Q: What does RS-DDH give for rutile SnO2 (space group P42/mnm) (-1% biaxial strain in the (110) plane)?
A: The theoretical bandgap is 3.49 eV.
Experimentally, unstrained SnO2 (rutile, P42/mnm) has a band gap of 3.7 eV.

Task: estimate the HSE result for SrAgAuAl3 (space group P6_3/mmc, no. 194).
Answer: theoretical bandgap 0.00 eV

Task: estimate the HSE result for half-Heusler LiZnP (external pressure of 3 GPa).
Answer: theoretical bandgap 1.88 eV
As measured, LiZnP (F-43m) at ambient pressure has a band gap of 2.04 eV (optical measurement at room temperature).

Q: What does GW (G₀W₀@HSE06) give for AgHg2GaSe3S (space group Cm, no. 8)?
A: The theoretical bandgap is 0.72 eV.

Q: What does HSE give for MgLa2Zn (space group Fm-3m, no. 225)?
A: The theoretical bandgap is 0.00 eV.

Task: estimate the GGA-PBEsol result for SrGaAlTe4 (space group P4/nbm, no. 125).
Answer: theoretical bandgap 0.54 eV

Task: estimate the GGA-PBEsol result for Cs2Cd2SPo2 (space group C2/m, no. 12).
Answer: theoretical bandgap 1.03 eV

Q: What does HSE12 give for ZrO2 (space group P42/nmc) (+3% uniaxial strain along [100])?
A: The theoretical bandgap is 6.07 eV.
Experiment gives unstrained ZrO2 (tetragonal, P42/nmc) a band gap of 5.8 eV.

Task: estimate the HSE result for NaAlSnTe3Se (space group P1, no. 1).
Answer: theoretical bandgap 2.08 eV

Task: estimate the HSE12 result for sudovikovite (PtSe2) (remark: doubtful).
Answer: theoretical bandgap 0.33 eV
Measurements on PtSe2 (1T, P-3m1) find a band gap of 0.62 eV (film, bilayer, scanning tunneling spectroscopy).

Task: estimate the r²SCAN result for ZrCuGeSi (space group P4/nmm, no. 129).
Answer: theoretical bandgap 0.00 eV

Q: What does HISS give for Sb2Te3 (space group P2_1/m, no. 11)?
A: The theoretical bandgap is 0.45 eV.
Experimentally, Sb2Te3 (rhombohedral, R-3m) has a band gap of 0.3 eV.

Task: estimate the r²SCAN+D3(BJ) result for Ga3AlP3Sb (space group R3m, no. 160) (in the Ga3AlAs3Sb lattice) (remark: doubtful: the gap is so narrow that the bands may be crossed or inverted).
Answer: theoretical bandgap 0.14 eV

Q: What does HSEsol give for HfPtSe3Te (space group P3m1, no. 156) (under biaxial strain of +1.5% in the (0001) plane, other dimensions fixed)?
A: The theoretical bandgap is 0.40 eV.

Q: What does LDA give for YFe2Si2 (space group I4/mmm, no. 139)?
A: The theoretical bandgap is 0.00 eV.

Task: estimate the HSE result for Au3AgZn4 (space group R-3m, no. 166).
Answer: theoretical bandgap 0.00 eV

Task: estimate the HSE result for stannite Ag2CdGeSe4 (space group I-42m).
Answer: theoretical bandgap 0.86 eV

Q: What does MVS give for Y6O (space group P-31m, no. 162) (in the Sc6O lattice)?
A: The theoretical bandgap is 0.00 eV.

Task: estimate the r²SCAN result for Mg2NF (space group I4_1/amd, no. 141).
Answer: theoretical bandgap 2.94 eV

Q: What does r²SCAN give for CsNO3 (space group Pmmn) (+2% biaxial strain in the (100) plane, other dimensions held)?
A: The theoretical bandgap is 3.73 eV.

Q: What does rVV10 give for 3R-WS2 (under +1.2% shear between [11-20] and [1-100])?
A: The theoretical bandgap is 0.96 eV.
As measured, unstrained WS2 (3R, R3m) has an optical gap of 2.07 eV.

Q: What does rev-vdW-DF2 give for Co2GaGe (space group Fm-3m) (+4.5% biaxial strain in the (001) plane)?
A: The theoretical bandgap is 0.00 eV.

Task: estimate the GGA-PBEsol result for Al2PAs (space group P3m1, no. 156) (under biaxial strain of -2.4% in the (0001) plane).
Answer: theoretical bandgap 1.39 eV

Task: estimate the HSE result for TaAu5 (space group C2/m, no. 12) (external pressure of 12 GPa).
Answer: theoretical bandgap 0.00 eV